DFT results

| compound | symmetry | theory | remark | calculated band gap [eV] | observed |
|---|---|---|---|---|---|
| TaRu2P | Cmcm | r2SCAN | - | 0.00 | - |
| Bi1 O7 Y3 | Cmcm, #63 | HSE06 | - | 2.88 | - |
| Th4Cm3O14 | C2/m | HSE06 | - | 1.37 | - |
| Cs1 O6 Pu1 Sb1 | Imma, #74 | HSE06 | - | 2.38 | - |
| Br6 Pb1 Rb1 Tl1 | P312, #149 | HSE06 | - | 2.13 | - |
| B3 F12 Fe1 | P6_3/m, #176 | HSE06 | - | 4.32 | - |
| Br12 Mn1 Tb7 | R-3, #148 | HSE06 | 4f levels left out | 0.79 | - |
| BaS2 | C2/c | GW (G₀W₀@r2SCAN) | - | 3.52 | BaS2 (C2/c): band gap = 2.7 eV (film, 295 K, optical transmission) |
| Cr1 F6 Mn2 | P4_2/mnm, #136 | HSE06 | - | 3.24 | - |
| FeSeO4·H2O | C2/c, #15 | HSE06 | - | 3.01 | - |
| Al4 Cu1 Ni3 Y2 | P-4m2, #115 | r2SCAN | - | 0.00 | - |
| Np1 O4 Rb2 | I4/mmm, #139 | HSE06 | - | 3.47 | - |
| Cr1 Cs2 S4 Ti1 | Fddd, #70 | HSE06 | - | 1.67 | - |
| As1 O1 Pu1 Se2 | Pccm, #49 | HSE06 | - | 0.00 | - |
| Ce5 La1 N6 | C2/m, #12 | HSE06 | - | 0.00 | - |
| Cu3 O2 Rb1 | P-3m1, #164 | HSE06 | - | 2.75 | - |